r2SCAN meta-GGA predicts that monoclinic H1 Na1 S1 (P2₁/m, #11) has a magnetic moment per atom of 0.00 μ_B/atom. r2SCAN meta-GGA gives orthorhombic Y-Pd-Sn compound YPdSn (Pnma, #62) a heat of formation of -0.99 eV/atom. r2SCAN, quasi-harmonic to first order predicts that cubic Ca-La-Pd compound Ca₃LaPd₄ (Im3̄m, #229) has a mean linear thermal expansion coefficient at 300 K from r2SCAN of 18.3 ×10⁻⁶ K⁻¹, a mode-averaged Grüneisen parameter at 300 K calculated with the r²SCAN functional of 1.92 and a constant-volume thermal pressure coefficient at 300 K from the r2SCAN functional of 3.49 MPa/K. optB86b-vdW gives HfZr2B4Cl2 (P-3m1) a calculated density of 6.49 g/cm³ and a total DOS at the Fermi energy of 0.13 per eV per atom. r2SCAN meta-GGA predicts that monoclinic actinium iron palladium oxide (Ac₂FePdO₆) (C2/m, #12) has a heat of formation of -2.46 eV/atom. r2SCAN+U predicts that CaCoSi2O6 (C2/c) has a computed bandgap of 3.65 eV. r2SCAN meta-GGA predicts that orthorhombic barium zinc sulfide (Ba₂ZnS₃) (Pnma, #62) has a cell volume per atom of 26.9 Å^3/atom. Measurements on it find a volume of 26.74 Å³/atom (diffraction). r2SCAN+rVV10 predicts that NaTh2Se6 (Pmm2) has a magnetic moment per atom of 0.00 μ_B/atom.